compound & space group & functional & computed lowest direct band-gap energy E$_{dir}$ [eV] & experiment \\
\hline
Ga$_2$Te$_5$ & I4/m, tetragonal & AM05 & 0.791 & Ga2Te5 (I4/m): smallest direct gap = 1.36 eV (film, optical absorption corrected for scattering) \\